crystal & symmetry & expt. & method & average volume per atom [Å³/atom] \\
\hline
PdTl2 & I4/mcm & volume = 21.58 Å³/atom (diffraction) & r²SCAN+rVV10 & 22 \\
Hg2SbF7 & Cmcm & - & r²SCAN+D4 & 18 \\
InBr & Cmcm & volume = 32.67 Å³/atom (diffraction) & r²SCAN+rVV10 & 31 \\
Ti2AsPo2 & R-3m & - & r²SCAN+rVV10 & 24 \\
NaSbBr2F2 & P-1 & - & r2SCAN & 25 \\
ReO2 & C2/c & ReO2 (Pbcn): volume = 10.41 Å³/atom (diffraction) & r2SCAN & 11 \\
KNaSn4 & F-43m & - & r2SCAN & 30 \\
CaCl2 & Pca21 & CaCl2 (Pnnm): volume = 28.09 Å³/atom (diffraction) & r²SCAN+rVV10 & 25 \\
CaZnSi2 & Cmcm & - & vdW-DF-cx & 19 \\
LaCo2B2 & I4/mmm & - & r2SCAN & 13 \\
NaMgPO4 & Pca21 & NaMgPO4 (P212121): volume = 10.93 Å³/atom (293 K, diffraction) & r²SCAN+rVV10 & 13 \\
CdClF & P4/nmm & - & HSE06 & 18 \\
Y3H2Te3 & R-3m & - & r²SCAN+rVV10 & 22 \\
RaPdH3 & I4/mmm & - & r2SCAN & 15 \\
RbHgAs & P63/mmc & - & r²SCAN+rVV10 & 31 \\
Y2Th2FeC3 & Immm & - & r2SCAN & 19 \\
SrCu2O2 & I41/amd & - & r2SCAN & 15 \\
NaO2H & Cm & - & HSE06 & 10 \\
LiBe2F5 & Ccc2 & - & r²SCAN+rVV10 & 17 \\
CaZn(SeO3)2 & P21/c & - & r2SCAN & 13 \\
LiCo2AlO4 & Pc & - & r²SCAN+U & 11 \\
B3 LiCl & - & LiCl (Fm-3m): volume = 17.00 Å³/atom (diffraction) & r2SCAN & 20 \\
SrCdTlH & P4/nmm & - & rev-vdW-DF2 & 23 \\
AcCoO3 & Pm-3m & - & r2SCAN & 12 \\
PdSb3As3P & Pm-3m & - & LDA & 21 \\
K2SnSe3 & Cmce & - & r²SCAN+rVV10 & 29 \\
Hf3HgN & Pm-3m & - & r2SCAN & 17 \\
LiTlSe & P4/nmm & - & LDA & 22 \\
Na2Au3Sn & R-3m & - & r2SCAN & 21 \\
NaMgTlPb & F-43m & - & r2SCAN & 25 \\
LaReRuSi2 & I-4m2 & - & r2SCAN & 18 \\
YbPdCd & P-62m & - & r2SCAN & 22 \\